Simulation summary

HSE06 hybrid DFT run on FeB-type YNi (space group Pnma) finished: lattice constant a = 6.914 Å, lattice constant b = 4.315 Å, lattice constant c = 5.347 Å [lab value: a = 7.12 Å (single crystal, single-crystal rotation and Weissenberg X-ray photographs, on the paper's own axes)]
PBEsol with Hubbard-I f levels run on Eu3Sb4S9 (space group Pnma), at the r²SCAN equilibrium geometry (remark: probably, if the other bands' is wider than in PBEsol) finished: calculated band gap = 1.60 eV
HSEsol run on half-Heusler HfPdSn (space group F-43m) finished: volume = 20.5 Å³/atom [lab value: volume 20.83 Å³/atom (diffraction)]
SCAN run on tolbachite (CuCl2) finished: volume = 22.4 Å³/atom [lab value: volume 21.92 Å³/atom (diffraction)]
HSE06 hybrid DFT run on TmPt2 (space group Fd-3m) finished: volume = 18.2 Å³/atom [lab value: volume 17.97 Å³/atom (diffraction)]
revPBE run on cubic InAs (space group F-43m) finished: isotropic shear modulus = 24.7 GPa, isotropic Young's modulus = 62.7 GPa, isotropic Poisson's ratio = 0.267, elastic constant C11 = 66.7 GPa, elastic constant C12 = 33.8 GPa, elastic constant C13 = 33.8 GPa [lab value: shear modulus 30.5 GPa (isotropic average), Young's modulus 76 GPa (polycrystal), Poisson's ratio 0.282 (isotropic average of measured elastic constants), C11 83.29 GPa, C12 45.3 GPa (cubic, 298 K)]
vdW-DF-cx run on cubic CoO (space group Fm-3m) (remark: the mean of the levels into which its lower symmetry splits it; the same as its TO mode, since it is a metal in this method) finished: LO phonon at Γ = 369 cm⁻¹ [lab value: zone-centre LO phonon 520 cm⁻¹ (rock-salt, neutron scattering)]
HSEsol run on CdI2-type CoBr2 finished: calculated least direct gap = 3.35 eV [lab value: CoBr2 (P-3m1): band gap 3.0 eV (film, 1 layer, scanning tunnelling spectroscopy)]